DFT results

F12HfMoZr2 in R-3m was studied in DFT-PBEsol, where its a equals 5.941 angstrom, its lattice parameter c equals 27.69 angstrom, its mass density equals 4.031 g cm⁻³ and its ⟨dNN⟩ equals 2.023 angstrom. Within MACE-MPA-0 (machine-learned potential), rock-salt yttrium monosulfide is found to have a speed of sound (longitudinal, polycrystalline) of 5.702 km s⁻¹, an isotropic aggregate VS of 3.184 km s⁻¹ and a ΘD (elastic) of 380.9 K. Measurements on it find a longitudinal speed of sound of 5794 m/s (NaCl type, polycrystal), a transverse speed of sound of 3.181 km/s (single crystal, isotropic average of ultrasonic single-crystal elastic constants) and a Debye temperature of 387 K (NaCl structure, from elastic constants). CrGa4 in Im-3m was studied in DFT (LDA), where its N(E) within ~0.4 eV of EF equals 0.139 states/eV per atom. H2Mg2O5Si in Imm2 was studied in DFT-r2SCAN, where its electron band mass equals 0.47 m0. AgClNSb in R3m was studied in rev-vdW-DF2, where its volume per atom equals 18.6 Å³ per atom. Within DFT-PBE, In2N5Sc3 in C2/m is found to have a calculated band gap of 1.22 eV. Within PET-OMAD-S (machine-learned potential), CdTe8Zn7 in R3m ((0001) plane strained biaxially by -1%) is found to have a volume per atom of 28.4 Å³ per atom. Within PET-OMAD-S (machine-learned potential), B4C4SrTi in P4/m is found to have a ΔEf of -0.14 eV per atom. δ-tungsten mononitride in P-6m2 (uniaxial [1-100] strain of +0.8%) was studied in SevenNet-0 (machine-learned potential), where its volume per atom equals 10.4 Å³ per atom. Measurements on unstrained WN (P-6m2) find a volume of 10.23 Å³/atom (diffraction). Hg4S7SeZn4 in P3m1 (uniaxial [0001] strain of -4.5%) was studied in Stillinger-Weber (force field), where its lowest Γ-point phonon frequency excluding acoustic modes (imaginary reported as negative) equals 26.41 cm-1. B5N6Sc in P-6m2 was studied in r²SCAN+D3(BJ), where its volume per atom equals 10.2 Å³ per atom. Within DFT (LDA), TaPtS4 in P2/m is found to have a N(E) within ~0.2 eV of EF of 0.540 states/eV per atom. Within GFN1-xTB (tight binding), As2Ga4PSb in Pmm2 (remark: without LO-TO splitting) is found to have a highest optical phonon frequency at Γ of 301 cm-1. Pb2ZrTiO6 in Pmm2 (+1% biaxial strain in the (001) plane, other dimensions held) was studied in MACE-MPA-0 (machine-learned potential) (remark: doubtful: it relaxed to a cell whose proportions differ from the given one's by over 8%), where its lowest Γ-point phonon frequency excluding acoustic modes (imaginary reported as negative) equals 36.47 cm-1. BiMnSe3 in C2/m was studied in DFT-HSE06, where its calculated band gap equals 0.00 eV. Within DFT-PBE, InGaAlP3 in Cm (at 1 GPa) (remark: without LO-TO splitting) is found to have a highest optical phonon frequency at Γ of 420 cm-1.